r²SCAN run on tetragonal ScCrFeSi2 in P4_2/mmc, tetragonal finished: highest magnetic moment on any atom = 2.11 μ_B, spontaneous magnetization = 0.63 T, abs(P(EF)) = 2 %, lowest energy among non-FM spin configurations, referenced to FM = 21 meV per magnetic atom
RPBE against the same structure run on α-NaFeO2-type SrHfN2 in R-3m, rhombohedral, compare: structure finished: RPBE energy relative to the lower-energy structure reported for its trial = 55 meV/atom
r²SCAN run on trigonal Li2PdC2 in P-3m1, trigonal finished: calculated band gap = 0.12 eV
r²SCAN run on tetragonal KAuF4 in P4/mcc, tetragonal finished: atomic volume = 18.0 Å^3/atom [lab value: KAuF4 (I4/mcm): volume = 17.01 Å³/atom (diffraction)]
PBE run on spinel MgIn2O4 in Fd-3m, cubic finished: mass per unit volume = 5.70 g/cm3, formation energy with respect to competing phases = 26 meV/atom, cohesive energy Ec = 4.51 eV/atom
BEEF-vdW against the same mixture run on LiNi2H3 in C2/c, compare: mixture finished: E(compound) − E(competing-phase mixture) in BEEF-vdW = 43 meV/atom
r2SCAN+rVV10 run on orthorhombic NH4VCl3 in C222_1, orthorhombic finished: net magnetization = 0.00 μ_B/atom
r2SCAN+rVV10 run on K2US4 in I4/mmm finished: mass per unit volume = 3.56 g/cm3, formation energy with respect to competing phases = 60 meV/atom, cohesive energy Ec = 4.33 eV/atom
PBE force theorem run on tetragonal Rb2NiMnCl6 in P4/mmm, tetragonal, transition: Néel finished: force-theorem Weiss temperature = -506 K, magnon bandwidth from the magnetic force theorem = 293 meV, magnon speed vm (force theorem) = 41.7 km/s
r2SCAN+rVV10 run on BaAg2Hg2S4 in P4/nbm finished: E_form = -0.68 eV/atom
HSE06 run on half-Heusler HfPtSn finished: calculated band gap = 1.24 eV
HSEsol run on orthorhombic Al2Te2Se in Imm2, orthorhombic finished: net magnetization = 0.00 μ_B/atom